According to PBE, lanthanum yttrium aluminum oxide (LaYAl2O6) [R32] (biaxial ε_∥ = +1.2%, (0001) plane) has a lattice constant a of 5.427 Å, a lattice constant c of 12.93 Å, a density of 5.707 g/cm³, a mean distance to the nearest neighbour of 2.017 Å, a shortest distance from Y to its first shell of neighbours of 2.305 Å and a longest distance from Y to its first shell of neighbours of 2.305 Å.
According to LDA+SOC, ThAl2 [P6/mmm] has a density of states within about 0.2 eV of the Fermi level of 0.216 states/eV per atom, a mean Fermi velocity of 4.037 10⁵ m/s, a shear modulus (Hill average) of 64.02 GPa, a Young's modulus (Hill average) of 156.9 GPa, an elastic constant C11 of 198.4 GPa and an elastic constant C12 of 52.54 GPa.
According to PBEsol, Ta6CN2 [P312] has a density of states within about 0.2 eV of the Fermi level of 0.294 states/eV per atom.
According to PET-MAD-S 1.6 (machine-learned potential), CaGa2 intermetallic [R-3m] has an energy of formation of -0.43 eV per atom. Experimentally, CaGa2 (P63/mmc) has a formation enthalpy of -116 kJ/mol (give or take 0.05, at 298 K, by liquid-gallium solution calorimetry).
According to WC, cesium palladium iodide (Cs2PdI6) [Fm-3m] has a volume of 38.8 Å³ per atom.
At the PBE level, Zr9Co7In14 intermetallic [Fm-3m] shows a net moment of 0.06 μB per atom.
According to LDA, LiInSe2 (lithium selenoindate) [I4/mcm] has a volume of 21.9 Å³ per atom.
According to PBEsol, delafossite LuAgO2 has a lattice constant a of 3.397 Å, a lattice constant c of 18.50 Å, a density of 8.482 g/cm³ and a mean distance to the nearest neighbour of 2.086 Å. When LuAgO2 (R-3m) is measured, a = 3.409, c = 18.588 Å (powder XRD).
At the revPBE level, Zr4Al2CN [P-3m1] shows a density of states within about 0.2 eV of the Fermi level of 0.364 states/eV per atom.
At the PBEsol+D3 level, berndtite (stannic sulfide) [P-3m1] (remark: without LO-TO splitting) shows a top optical phonon of 339 cm⁻¹. Measurements on SnS2 (P-3m1) find a highest zone-centre phonon of 339 cm⁻¹ (single crystal, room-temperature far-infrared reflectivity).
According to PBE, indium gallium aluminum phosphide (In2GaAl3P6) [Cm] (+2% [010] uniaxial strain) has a calculated band gap of 1.44 eV.
At the MACE-MPA-0+D3(BJ) (machine-learned potential) level, Ga2Al2GeO8 [C2/m] shows a lowest optical phonon at the zone centre (negative if imaginary) of 111.4 cm⁻¹.
At the PET-OMat-S (machine-learned potential) level, lead germanide (Pb3Ge5) [Pmm2] (remark: without LO-TO splitting) shows a top optical phonon of 232 cm⁻¹.
At the PBEsol level, SiAl6 [C2/m] shows a calculated band gap of 0.00 eV.
At the PET-MAD-S 1.6 (machine-learned potential) level, scandium gallium nitride (Sc6GaN7) [Immm] (biaxial ε_∥ = -0.5%, (100) plane) shows a volume of 10.9 Å³ per atom.
According to r2SCAN, Rb2AgCrF6 [Fm-3m] has a largest spin moment on one atom of 2.855 μB.
At the PET-MAD-S 1.6 (machine-learned potential) level, AlRe3 intermetallic [Fm-3m] shows an energy of formation of -0.02 eV per atom.
According to rSCAN, wurtzite carborundum (biaxial ε_∥ = +1.5%, (0001) plane) has a volume of 10.6 Å³ per atom. Measurements on unstrained SiC (P63mc) find a volume of 10.34 Å³/atom (diffraction).
According to PET-OMat-S (machine-learned potential), strontium technetium oxide (Sr3Tc2O8) [R-3m] has a volume of 15.6 Å³ per atom.
At the PBE level, Sc2O3 (scandium sesquioxide) [Ia-3] (lattice fixed to that of In2O3) shows a mean distance to the nearest neighbour of 2.198 Å and a mean distance from the Sc site to its 6 nearest neighbours of 2.212 Å.
According to GW (G0W0@PBE), CdHgBeTe3 [P3m1] has a calculated band gap of 0.86 eV.
According to PBE0@PBE, an ultrathin sheet of ordered In0.5Ga0.5Se (lattice fixed to that of InGaS2) has a calculated smallest direct gap of 3.331 eV.
According to LDA, cobalt nickel silicide (Co4NiSi10) [C2/m] (remark: doubtful: it includes the strain energy of another functional's geometry) has an energy of formation of -0.59 eV per atom.
According to LDA, HgCl (mercury monochloride) [I4/mmm] has a calculated smallest direct gap of 2.890 eV.